Simulation summary

HfTi3N2 [Amm2], (031) surface by r2SCAN meta-GGA → specific surface energy 2.3 J m-2
wurtzite ZnS [P63mc], start: r²SCAN by GW (G0W0 from r²SCAN) → computed VBM–CBM gap 3.8 eV [experiment: band gap 3.91 eV (2H, 2 K, gap at Gamma)]
Dy₃Se₄ [I4̄3d], neutral vacant selenium site (Va_Se), in the selenium-rich limit by r2SCAN meta-GGA → ΔE_f 3.4 eV
Mg2SnS4 [Pnma] by r²SCAN+rVV10 → net magnetization 0.0 μB per atom
Cu2MgSiTe4 [I-42m] by an optimally tuned hybrid (PBE-based, with a spin-orbit correction) → computed E_g^dir − E_g (optimally tuned hybrid) 0.10 eV
AlBaLaO₄ [P2₁2₁2₁] by an estimate of Ce³⁺'s light (PBEsol ΔSCF and a learned potential's force constants) → estimated Stokes shift for trivalent cerium 0.27 eV, estimated FWHM of each of the two Ce³⁺ emission bands at 300 K 211 meV
Cd4ZnS5 [R3m], Ge on S's site by r²SCAN, against HSE06's band edges → donor ionisation energy (E_C − E_D) 1.15 eV, E_A − E_V 1.46 eV, depth ΔE of the deepest defect level from the closer of E_c and E_v 1.05 eV
O₄SrY₂ [Pnma] by PBEsol ΔSCF, scaled to measurement → predicted lowest Ce³⁺ 4f → 5d excitation energy 2.60 eV